Q: What does r2SCAN meta-GGA give for NaAlSSe [R3m]?
A: The mean atomic volume is 25.4 Å3/atom.

Q: What does PET-OMAD-S (machine-learned potential) give for Zr2SiGe3N8 [Cm]?
A: The mean atomic volume is 11.0 Å3/atom.

Q: What does DFT-LDA give for Na4Mg2SeS3 [Fmm2] (+1.5% uniaxial strain along [010])?
A: The mean atomic volume is 24.7 Å3/atom.

Task: estimate the MEAM (force field) result for MnFe5 [P-3m1].
Answer: mean atomic volume 11.8 Å3/atom

Q: What does DFT (PBE) give for CdZn4Se5 [I-4m2] (-0.8% uniaxial strain along [110])?
A: The mean atomic volume is 24.7 Å3/atom.

Task: estimate the DFT (PBEsol) result for BaAl2B2O7 [R32] (-1.5% biaxial strain in the (0001) plane).
Answer: mean atomic volume 14.7 Å3/atom

Q: What does r2SCAN meta-GGA give for GeIn2S2Te2 [Imm2]?
A: The mean atomic volume is 26.2 Å3/atom.

Task: estimate the SevenNet-0+D3(BJ) (machine-learned potential) result for La4S5O [Cm] (-3.6% biaxial strain in the (001) plane).
Answer: mean atomic volume 24.3 Å3/atom

Task: estimate the MACE-MPA-0 (machine-learned potential) result for SrPbRu2O6 [I-42m] (+1% biaxial strain in the (001) plane).
Answer: mean atomic volume 12.8 Å3/atom

Task: estimate the PET-OMAD-S (machine-learned potential) result for ZrTi6N7 [R-3m] (+1.5% uniaxial strain along [1-100]).
Answer: mean atomic volume 9.7 Å3/atom

Q: What does DFT (PBE) give for RbCs4Cl3Br2 [P4/mmm]?
A: The mean atomic volume is 38.1 Å3/atom.

Q: What does DFT (PBE) give for AlIn2Ga3N6 [Cm]?
A: The mean atomic volume is 12.9 Å3/atom.

Q: What does DFT (PBE) give for Sn3GeSi2N8 [Pm] (-2% uniaxial strain along [001])?
A: The mean atomic volume is 13.7 Å3/atom.

Q: What does r2SCAN meta-GGA give for MoCoSi4 [R-3m] (at 10 GPa)?
A: The mean atomic volume is 13.4 Å3/atom.

Task: estimate the DFT-LDA result for Cd2Mn3O8 [C2/m] (-3% biaxial strain in the (010) plane).
Answer: mean atomic volume 10.4 Å3/atom
In experiments on unstrained Cd2Mn3O8 (C2/m), the volume is 11.22 Å³/atom (diffraction).

Task: estimate the PET-OMat-S (machine-learned potential) result for Zr3CN [R-3] (-3% biaxial strain in the (0001) plane).
Answer: mean atomic volume 14.4 Å3/atom

Task: estimate the DFT (PBE) result for AuCu7O4 [C2/m].
Answer: mean atomic volume 14.1 Å3/atom

Q: What does DFT (PBE) give for Ag2NiSn [Fm-3m]?
A: The mean atomic volume is 17.3 Å3/atom.

Q: What does DFT (PBEsol) give for KCoO2 [Cmme] (-2% biaxial strain in the (110) plane)?
A: The mean atomic volume is 13.5 Å3/atom.
In experiments on unstrained KCoO2 (P4/nmm), the volume is 14.36 Å³/atom (diffraction).

Task: estimate the DFT-LDA result for rock salt RbCl [Fm-3m].
Answer: mean atomic volume 32.4 Å3/atom
In experiments on it, the volume is 35.63 Å³/atom (diffraction).

Task: estimate the DFT (PBE) result for CdSiN2 [R3m].
Answer: mean atomic volume 12.7 Å3/atom

Q: What does DFT (PBE) give for Sr2GaTaO6 [I4/m] (+1% biaxial strain in the (001) plane)?
A: The mean atomic volume is 12.8 Å3/atom.
Measurements on unstrained Sr2GaTaO6 (I4/m) find a volume of 12.27 Å³/atom (298 K, diffraction).

Q: What does DFT (PBEsol) give for BaSrHf2O6 [P4/mmm] (+2% uniaxial strain along [110])?
A: The mean atomic volume is 14.2 Å3/atom.

Task: estimate the rev-vdW-DF2 result for rock salt GeSe [Fm-3m].
Answer: mean atomic volume 22.4 Å3/atom
When GeSe (Pnma) is measured, the volume is 22.91 Å³/atom (diffraction).